First-principles data

Compound & Symmetry & Case & Theory & Remark & Result & observed \\
\hline
BaZnOSe & Cmcm, no. 63 & - & PET-MAD-S 1.6+D3(BJ) (machine-learned potential) & - & bulk modulus 61 GPa & - \\
ZnSiN2 & I-42d & - & PET-MAD-S 1.6 (machine-learned potential) & without LO-TO splitting & highest zone-center phonon 877 cm-1 & - \\
LiLu2RuO6 & P21/c, no. 14 & uniaxially strained by -2.4% along [010] & r2SCAN meta-GGA & - & lowest optical phonon at the zone centre (negative if imaginary) 58.72 cm⁻¹ & - \\
MgGa2PbN4 & Pmm2, no. 25 & - & PBEsol+D3 & doubtful: it includes the strain energy of another functional's geometry & formation energy -0.45 eV/atom & - \\
PbFe2S4 & I4/m, no. 87 & - & HSE06 hybrid DFT & doubtful: two programs disagree under PBEsol & lattice constant c 5.738 Å & - \\
CaNiGeSi2 & I4mm, no. 107 & - & MS2 & - & density of states within about 0.2 eV of the Fermi level 0.279 states/eV per atom & - \\
Sc4IrAg3 & P4/mmm, no. 123 & - & HSE06 hybrid DFT & - & calculated band gap 0.00 eV & - \\
NbIr7 & Fm-3m, no. 225 & - & DFT (PBEsol) & - & density of states within about 0.2 eV of the Fermi level 0.792 states/eV per atom; shear modulus (Hill average) 223.6 GPa; Young's modulus (Hill average) 556.6 GPa; elastic constant C11 596.8 GPa; elastic constant C12 247.0 GPa; elastic constant C44 263.5 GPa & - \\
Ba3Sr3S2Se4 & Cm & - & MACE-MPA-0+D3(BJ) (machine-learned potential) & - & shear modulus (Hill average) 27.47 GPa; Young's modulus (Hill average) 68.03 GPa; highest zone-centre vibration of the computed cell 227.8 cm⁻¹; energy of mixing from Ba3SSe2 and Sr3SSe2 in the P-3m1 structure 22.55 meV/atom; Poisson's ratio (Hill average) 0.238; longitudinal speed of sound in a polycrystal 4.190 km/s & - \\
ZrGaSe & P4/nmm, no. 129 & - & r2SCAN meta-GGA & - & density of states within about 0.2 eV of the Fermi level 0.477 states/eV per atom & - \\
BaO2 & Fm-3m & - & MACE-MPA-0 (machine-learned potential) & - & volume 20.0 Å³/atom & BaO2 (I4/mmm): volume 16.33 Å³/atom (diffraction) \\
1T-TiSe2 & - & - & MVS & - & density of states within about 0.4 eV of the Fermi level 0.276 states/eV per atom & - \\
SrHfO3 & Cmcm, no. 63 & (001) in-plane biaxial strain of +3%, no out-of-plane cell relaxation & DFT (PBEsol) & without LO-TO splitting & highest zone-center phonon 703 cm-1 & - \\
OsRuP4 & P2/m, no. 10 & - & OFR2 & - & formation energy -0.61 eV/atom & - \\
LiZnSbO4 & I-4, no. 82 & - & HSE06 hybrid DFT & doubtful & hole mass (harmonic mean over directions) 1.611 m_e & - \\
CsNbO3 & P4mm, no. 99 & - & SCAN & - & volume 17.8 Å³/atom & CsNbO3 (P21/c): volume 18.67 Å³/atom (diffraction) \\
BeHgMgTe3 & Imm2, no. 44 & - & HSE06 hybrid DFT & - & calculated band gap 1.83 eV & - \\
MgPdCuSi & F-43m & - & r2SCAN meta-GGA & - & volume 13.8 Å³/atom & - \\
kotulskite (PdTe) & P63/mmc, no. 194 & +1% equibiaxial strain in (0001) & N12 & - & lowest optical phonon at the zone centre (negative if imaginary) 69.76 cm⁻¹ & - \\
RuIn3 & P42/mnm, no. 136 & +1.2% equibiaxial strain in (110) & DFT (PBEsol) & - & volume 22.4 Å³/atom & - \\
ordered Mg0.75Hg0.25S0.5Se0.5 & R3m, no. 160 & - & PET-MAD-S 1.6 (machine-learned potential) & - & formation energy -1.21 eV/atom & - \\
ordered KBa0.5Sr0.5I3 & R3, no. 146 & -1.5% equibiaxial strain in (0001) & TASK & - & calculated smallest direct gap 6.529 eV & - \\
CaPtSiGe2 & I4mm & +2.4% biaxial strain in the (110) plane & DFT (PBEsol) & - & volume 19.2 Å³/atom & - \\
BeAgVO4 & I-4, no. 82 & - & r2SCAN meta-GGA & - & formation energy -2.17 eV/atom & - \\